DFT results

DFT-PBE gives ScAl5WO12 (P1) an electron band mass of 3.20 m_0.

Measurements on AlN (F-43m) find a smallest direct gap of 5.93 eV (film, spectroscopic ellipsometry). r2SCAN+D3(BJ) predicts that 3C-AlN has a calculated minimum direct band gap of 4.967 eV.

Measurements on ZnGeN2 (Pna21) find a band gap of 3.4 eV (beta-NaFeO2-type orthorhombic, powder, UV-vis diffuse reflectance). HSE06@PBE predicts that β-NaFeO2-type ZnGeN2 has a calculated minimum direct band gap of 2.995 eV.

Experimentally, unstrained SiC (24-layer polytype, R3m) has a volume of 10.37 Å³/atom (diffraction). DFT-PBEsol predicts that 4H-SiC (P63mc) (ε_biax = -4.5% in the (0001) plane) has an atomic volume of 9.5 Å³ per atom.

DFT-PBEsol gives tetragonal Li6ZnO4 (P42/nmc) (+1.5% biaxial (001) strain at constant perpendicular cell length) a calculated minimum direct band gap of 3.330 eV.

PET-OMat-S (machine-learned potential) gives orthorhombic Ru2CuNi (Pmmm) an atomic volume of 12.7 Å³ per atom.

DFT-PBE predicts that monoclinic MgZn2O3 (Cm) (+2.4% [100] uniaxial strain) has an atomic volume of 12.4 Å³ per atom.

DFT-r2SCAN gives Bi2Ru2O7 pyrochlore (ε_biax = -0.5% in the (110) plane) a mass per unit volume of 8.969 g/cm3, a mean nearest-neighbor separation of 2.051 Å, a shortest center-to-vertex distance in the Ru coordination polyhedron of 1.984 Å, a largest Ru–ligand distance in the first coordination shell of 1.994 Å and an ε⊥ (normal to the (110) plane) of 0.381 %.